Formula  Symmetry  Case  Theory  Remark  Result  lab value
Sc6CdIn  P-6m2  Zn substituting for In, 1 in 6  DFT (r2SCAN)  doubtful  density of states within about 0.4 eV of the Fermi energy 1.226 states/eV per atom  -
rhombohedral PbCdSeTe(11-20) surface  R3m  4.3 Å film  DFT-PBEsol  -  ionization potential 5.1 eV  -
rutile HfO2(0 0 1) surface  P4_2/mnm  4.9 Å film  DFT-PBE  -  mean nearest-neighbour (NN) spacing 1.999 angstrom; separation of the film's two opposite outermost atomic planes 3.088 angstrom; minimum atomic pair distance r_min 1.979 angstrom  -
Zr3Ta2C5  R-3m  (100) surface, 11.2 Å film  DFT-PBEsol  -  electron work function 4.2 eV  -
orthorhombic Hf2NbC3  Immm  -  PET-OMat-S (machine-learned potential)  -  bulk modulus B0 247 GPa  -
orthorhombic ordered Ga0.2Al0.8As(1 0 0) surface  Imm2  6.1 Å film  RPBE  doubtful: it includes the strain energy of another functional's geometry  surface formation energy 0.7 J/m^2  -
Hf4CN3  Pm-3m  neutral H interstitial, 32-atom cell, from the pure elements  DFT-PBE  -  E_form 1.7 eV  -
Au5Sn  R32  -  DFT (r2SCAN)  -  unit-cell parameter a 5.117 angstrom; c lattice constant 14.62 angstrom  a = 5.092, c = 14.333 Å (diffraction)
trigonal HfTi2MoN4  P3m1  vanadium dopant on a hafnium site, 1 in 4  DFT-PBE  -  unit-cell parameter a 2.948 angstrom; c lattice constant 10.70 angstrom; average bond length at the dopant site (6 nearest neighbors) 2.185 angstrom; relative change in mean atomic volume -1.768 %  -
ZrHf3O8  C2/m  -  SCAN  -  theoretical electronic band gap 4.1 eV  -
triclinic ordered In0.5Ga0.25Al0.25Sb  P1  mercury dopant on a gallium site (Hg(Ga)), 1 in 4  DFT (r2SCAN)  -  unit-cell parameter a 4.497 angstrom; b lattice parameter 7.786 angstrom; c lattice constant 7.823 angstrom; average bond length at the dopant site (4 nearest neighbors) 2.788 angstrom; relative change in mean atomic volume 0.870 %  -
rhombohedral Mg5Au(10-10) surface  R32  6.2 Å film  PET-MAD-S 1.6 (machine-learned potential)  -  surface formation energy 0.8 J/m^2  -
1T-TiSe2  -  2D sheet, 1 layer  DFT (LDA)  -  density of states within about 0.2 eV of the Fermi energy 0.321 states/eV per atom  -
tetragonal KLaHf2O6  I-42m  -  DFT-PBEsol  -  wavenumber of the lowest-lying optical phonon at the Brillouin zone centre (negative if imaginary) -90.73 cm-1  -
Na2SeO4  Fddd  -  DFT (LDA)  -  theoretical max. energy gap near EF 3.371 eV; theoretical E_LUMO − E_HOMO 3.371 eV  -
orthorhombic NbMo(1 0 0) surface  Cmmm  12.9 Å film  WC  doubtful: it includes the strain energy of another functional's geometry  surface formation energy 3.3 J/m^2  -